{"formula": "HfTi2GeO8", "sg": "Pmmm", "xc": "AM05", "cell volume per atom [Å³ per atom]": 11}
{"formula": "CaGa2N3PSi", "sg": "Cm, no. 8", "xc": "r²SCAN", "cell volume per atom [Å³ per atom]": 14}
{"formula": "Sn2Sr", "sg": "P-3m1, no. 164", "xc": "SG4", "cell volume per atom [Å³ per atom]": 32}
{"formula": "F6TlV", "sg": "R-3m, no. 166", "xc": "LDA", "cell volume per atom [Å³ per atom]": 14}
{"formula": "CsSbTe2", "sg": "R-3m, no. 166", "xc": "r²SCAN", "cell volume per atom [Å³ per atom]": 40}
{"formula": "Ga3AlN3Sb", "sg": "Amm2", "xc": "PBEsol", "cell volume per atom [Å³ per atom]": 15}
{"formula": "AuCaSbSr", "sg": "I-4m2, no. 119", "xc": "SOGGA", "cell volume per atom [Å³ per atom]": 27}
{"formula": "AlMgO4Sc", "sg": "Imma, no. 74", "xc": "MACE-MPA-0 (machine-learned potential)", "cell volume per atom [Å³ per atom]": 11}
{"formula": "AgPdRhZn", "sg": "F-43m, no. 216", "xc": "rSCAN", "cell volume per atom [Å³ per atom]": 15}
{"formula": "GaIn2Te3", "sg": "P-3m1, no. 164", "case": "+1% biaxial strain in the (0001) plane", "xc": "r²SCAN", "cell volume per atom [Å³ per atom]": 29}
{"formula": "AgPt2Sc", "sg": "P4/mmm, no. 123", "xc": "PBEsol+SOC", "cell volume per atom [Å³ per atom]": 16}
{"formula": "InIrRhTa", "sg": "I-4m2, no. 119", "xc": "rSCAN", "cell volume per atom [Å³ per atom]": 16}
{"formula": "O8PdSrV2", "sg": "P-3, no. 147", "xc": "PBEsol", "cell volume per atom [Å³ per atom]": 13}
{"formula": "PdPt", "sg": "Pmmn, no. 59", "xc": "BEEF-vdW", "cell volume per atom [Å³ per atom]": 16}
{"formula": "2H-Se2W", "measured": "volume = 20.15 Å³/atom (diffraction)", "xc": "GFN1-xTB (tight binding)", "remark": "doubtful: it relaxed to a cell whose proportions differ from the given one's by over 8%", "cell volume per atom [Å³ per atom]": 19}
{"formula": "BeCdSSe", "sg": "Pmm2, no. 25", "xc": "PBEsol", "cell volume per atom [Å³ per atom]": 20}
{"formula": "Br6Li2PbSn", "sg": "Pm, no. 6", "xc": "SevenNet-0 (machine-learned potential)", "cell volume per atom [Å³ per atom]": 35}
{"formula": "B3In2Sb5", "sg": "R3m, no. 160", "xc": "r²SCAN", "cell volume per atom [Å³ per atom]": 24}
{"formula": "SnNb3C2Ge2", "sg": "Pmm2", "xc": "PBEsol", "cell volume per atom [Å³ per atom]": 18}
{"formula": "Rb2KIrCl6", "sg": "I4/m", "xc": "LDA", "cell volume per atom [Å³ per atom]": 26}
{"formula": "Te", "sg": "P3121", "case": "+1% uniaxial strain along [0001]", "measured": "unstrained Te (P3121): volume = 33.94 Å³/atom (diffraction)", "xc": "PBEsol+D3(BJ)", "remark": "doubtful: it relaxed to a cell whose proportions differ from the given one's by over 8%", "cell volume per atom [Å³ per atom]": 31}
{"formula": "Zn2PBr", "sg": "I-42d", "case": "-1% uniaxial strain along [001]", "xc": "PET-OMat-S (machine-learned potential)", "cell volume per atom [Å³ per atom]": 24}
{"formula": "Ti2Rh2Co3Ni", "sg": "Fmmm", "xc": "HISS", "cell volume per atom [Å³ per atom]": 12}
{"formula": "ordered Ga0.75Al0.25P", "sg": "Pmm2, no. 25", "xc": "PET-OMat-S (machine-learned potential)", "cell volume per atom [Å³ per atom]": 21}
{"formula": "ordered GeS0.25Se0.25Te0.5", "sg": "R3m, no. 160", "case": "at 1.5 GPa", "xc": "PBEsol", "cell volume per atom [Å³ per atom]": 23}
{"formula": "AsNi6Si", "sg": "P4/mmm, no. 123", "xc": "PET-OMat-S (machine-learned potential)", "cell volume per atom [Å³ per atom]": 11}
{"formula": "Nb2Pd3", "sg": "Immm, no. 71", "case": "+3% uniaxial strain along [010]", "xc": "r²SCAN", "cell volume per atom [Å³ per atom]": 16}
{"formula": "Cu3Ni", "sg": "Pm-3m, no. 221", "xc": "HSE06", "cell volume per atom [Å³ per atom]": 12}
{"formula": "ordered Mg0.25Zn0.25Cd0.25Hg0.25Se", "sg": "I-4, no. 82", "xc": "MACE-MPA-0 (machine-learned potential)", "cell volume per atom [Å³ per atom]": 28}
{"formula": "GeSn2", "sg": "P3m1, no. 156", "case": "+4.5% uniaxial strain along [0001]", "xc": "PBEsol", "cell volume per atom [Å³ per atom]": 32}
{"formula": "ordered CdS0.8Se0.2", "sg": "Cm, no. 8", "xc": "SevenNet-0 (machine-learned potential)", "cell volume per atom [Å³ per atom]": 27}
{"formula": "ordered AgBiS1.5Se0.5", "sg": "C2, no. 5", "xc": "r²SCAN", "cell volume per atom [Å³ per atom]": 24}